{"formula": "Ag6 Sb1 Sn1", "sg": "#25", "case": "V_Ag× defect (site 1 of 4), simulation box of 32 atoms", "xc": "DFT-PBE", "mean outward shift of the defect site's first shell of neighbours [Å]": -0.036, "largest shift of a host atom [Å]": 0.084}
{"formula": "I2 Te2 Th1", "sg": "#12", "xc": "r²SCAN+D3(BJ)", "volume [Å³/atom]": 40, "experiment": "volume = 39.44 Å³/atom (diffraction)"}
{"formula": "Ge4 Si3 Sn1", "sg": "#156", "case": "V_Si× defect (site 1 of 6), 48-atom supercell, referenced to the pure elements", "xc": "DFT-PBE", "defect formation energy [eV]": 2.3}
{"formula": "(100)-oriented Nb1 P1 S4 surface", "sg": "#82", "case": "film thickness 5.6 Å", "xc": "DFT (r2SCAN)", "remark": "doubtful: the cells may differ in a second way, such as a distortion that only some of them made, so their differences needn't come from the stated change", "electron affinity [eV]": 4.8}
{"formula": "(001)-oriented Ge1 O4 Si1 surface", "sg": "#13", "case": "film thickness 9.3 Å", "xc": "HSE06@PBE", "electron affinity [eV]": 3.4}
{"formula": "Ba3 Sr1", "sg": "#225", "xc": "PET-MAD-S 1.6 (machine-learned potential)", "shear modulus (Hill average) [GPa]": 4.31, "Young's modulus (Hill average) [GPa]": 10.87, "energy of mixing from Sr and Ba in the Im-3m structure [meV/atom]": -1.519, "Poisson's ratio (Hill average)": 0.261}
{"formula": "(100)-oriented Hf1 Si2 Ti1 surface", "sg": "#31", "case": "film thickness 5.5 Å", "xc": "PET-OMAD-S (machine-learned potential)", "surface energy [J/m2]": 2.0}
{"formula": "(110)-oriented beta-SrSi₂ surface", "case": "film thickness 4.7 Å", "xc": "DFT-PBEsol", "work function [eV]": 3.0}
{"formula": "ZrNbCN", "sg": "R3m", "case": "neutral N-on-C antisite, 28-atom cell", "xc": "DFT (r2SCAN)", "density of states within about 0.4 eV of the Fermi level [states/eV per atom]": 0.323}
{"formula": "(110)-oriented B2 KCl surface", "case": "film thickness 7.9 Å", "xc": "r²SCAN+D4", "electron affinity [eV]": 0.8, "experiment": "KCl (Fm-3m): electron affinity = 0.6 eV (published photoelectric threshold minus luminescence-excitation gap)"}
{"formula": "(101̄0)-oriented V₂AlC MAX phase surface", "case": "film thickness 7.5 Å", "xc": "PET-OMAD-S (machine-learned potential)", "surface energy [J/m2]": 3.2}
{"formula": "Al2 P1 Sb1", "sg": "#160", "case": "V_Al× defect (next to 1 P and 3 Sb), simulation box of 28 atoms", "xc": "DFT (r2SCAN)", "calculated widest gap near the Fermi level [eV]": 0.354, "calculated gap between filled and empty levels [eV]": 0.000}
{"formula": "(010)-oriented Cs1 Ga1 Se3 surface", "sg": "#14", "case": "film thickness 6.4 Å", "xc": "DFT-PBEsol", "mean distance to the nearest neighbour [Å]": 2.620, "distance between the film's outermost nuclei [Å]": 4.567, "shortest distance between two atoms [Å]": 2.377}
{"formula": "(110)-oriented Al1 Mn3 Zn2 surface", "sg": "#123", "case": "film thickness 3.9 Å", "xc": "DFT-PBE", "net moment [μB/atom]": 1.9}
{"formula": "(100)-oriented β-tin-type InSb surface", "sg": "#119", "case": "film thickness 14.5 Å", "xc": "DFT-PBEsol", "surface energy [J/m2]": 0.5}
{"formula": "CuAu-type NiPt", "xc": "DFT-PBE", "net moment [μB/atom]": 0.6, "experiment": "Ni0.5Pt0.5 (alloy, Fm-3m): saturation moment per atom = 0.22 μB (average moment per atom)"}